Computed values

[rev-vdW-DF2] rhombohedral Sr4O3 [R-3m]: atomic volume = 21.0 Å³ per atom
[r²SCAN+rVV10] CaZrSb [I4/mmm]: rigidity modulus = 36 GPa, Young's modulus of elasticity = 89 GPa
[r2SCAN meta-GGA] tetragonal NbTiN2 [P4/nmm]: E_f = -1.52 eV per atom
[r2SCAN meta-GGA] rhombohedral HfMgAs2 [R-3m], (10-17) face: γ_surf = 0.74 J m-2
[r²SCAN+rVV10] tetragonal Zr12CsGe12Sb8Te4 [I4/mmm]: magnetization M = 0.00 μ_B/atom
[r2SCAN meta-GGA] orthorhombic Mg2GeSe4 [Pnma]: atomic volume = 23.9 Å³ per atom
[r2SCAN meta-GGA] Al3BC [P63/mmc]: rigidity modulus = 94 GPa, Young's modulus of elasticity = 231 GPa
[HSE06 hybrid DFT] orthorhombic Sr2AsO4Cl [Pbcm]: calculated minimum direct energy gap = 5.96 eV
[r2SCAN meta-GGA] tetragonal Ru4La3Ge4 [I4/mmm]: D_calc = 8.13 g/cm^3, decomposition energy (negative if stable) = 4 meV/atom, atomisation energy per atom = 5.51 eV per atom, Fermi-level density of states = 0.70 per eV per atom
[r2SCAN meta-GGA] tetragonal CaLiPO4 [I-4]: magnetization M = 0.00 μ_B/atom
[r2SCAN meta-GGA] HfZrFe4Si2 [P4/mmm]: magnetization M = 0.00 μ_B/atom
[r2SCAN meta-GGA] rhombohedral Ir3Te8, (10-11) face (remark: on the second side of (10−11), C next to Ir, H to Ir and Te): r²SCAN co-adsorption energy of adjacent CH4 fragments = 0.71 eV
[r2SCAN meta-GGA] tausonite (TiSrO3), (110) face: ionization energy = 6.31 eV; vs expt.: TiSrO3 (cubic perovskite, Pm-3m): ionisation energy 7.5 eV ((001) face, photoelectron spectroscopy)
[r²SCAN+rVV10] orthorhombic Sn2CaSe5 [Cmcm]: calculated band-gap energy = 0.50 eV
[r2SCAN meta-GGA] monoclinic Al2PdSe3 [Cc]: electronic dielectric permittivity ε_el (r2SCAN meta-GGA) = 8.71
[r2SCAN meta-GGA] tetragonal SnOs2Sc3Cs [I4/mmm], (001) face: vacuum work function = 1.07 eV
[optB88-vdW] monoclinic FeSbSe [P21/c]: D_calc = 7.70 g/cm^3, decomposition energy (negative if stable) = -70 meV/atom; vs expt.: density 7.65 g/cm³ (arsenopyrite type, 298 K, X-ray density)
[HSE06 hybrid DFT] orthorhombic SnNiZr [Pnma]: calculated band-gap energy = 0.00 eV; vs expt.: SnNiZr (half-Heusler, F-43m): band gap 0.45 eV (single crystal, optical reflectivity with Kramers-Kronig analysis)
[r²SCAN+rVV10] perovskite MoNaO3: D_calc = 4.83 g/cm^3, decomposition energy (negative if stable) = 6 meV/atom, atomisation energy per atom = 5.36 eV per atom, Fermi-level density of states = 0.21 per eV per atom
[RPBE] tetragonal TiSrN2 [P4/nmm], (001) face: nitrogen adsorption energy calculated with the RPBE functional = 1.22 eV
[r2SCAN meta-GGA] cubic Hf [P4132]: K_0 = 102 GPa; vs expt.: Hf (hcp, P63/mmc): bulk modulus 109 GPa
[DFT (PBEsol)] tetragonal GaPtNi2 [P4/mmm]: E_f = -0.40 eV per atom
[r2SCAN meta-GGA] Y23AgAl8O48 [Pm]: atomic volume = 13.1 Å³ per atom
[r2SCAN meta-GGA] cubic Pt21Ru3Tm8 [Fm-3m], B interstitial (B_i) (remark: 4f moments left out): binding energy (BE) of one additional B atom = 2.92 eV, effective volume of one added boron atom = 3.6 Å³, change in the cell's net magnetic moment due to a single boron interstitial = -2.78 μ_B
[r²SCAN+rVV10] monoclinic CdBi2O4 [P21/c]: E_f = -1.30 eV per atom
[r²SCANh] triclinic In2Be15Ge15N32 [P1]: calculated band-gap energy = 4.35 eV
[HSE06 hybrid DFT] PbMg7S8 [F-43m]: E_f = -1.37 eV per atom
[HSE06 hybrid DFT] Sr5V3O13 [P-6]: calculated minimum direct energy gap = 3.78 eV, calculated SOC-corrected band gap = 3.74 eV
[r2SCAN meta-GGA] monoclinic WLaCaLiO6 [P21], (10-1) face: γ_surf = 0.89 J m-2
[HSE06 with spin-orbit coupling] orthorhombic HgCuI3 [C2221]: calculated band-gap energy = 1.56 eV
[r2SCAN meta-GGA] HgWS2 [P-6m2]: D_calc = 8.75 g/cm^3, decomposition energy (negative if stable) = 26 meV/atom, atomisation energy per atom = 4.24 eV per atom
[DFT (PBEsol)] rhombohedral ZrYN2 [R-3m], O in dilute solid solution: ΔH_sol(O on N site) = -6.10 eV, enthalpy of solution of O substituting for N at the solubility limit = -0.15 eV, ΔV per O-for-N substitution = -1.5 Å³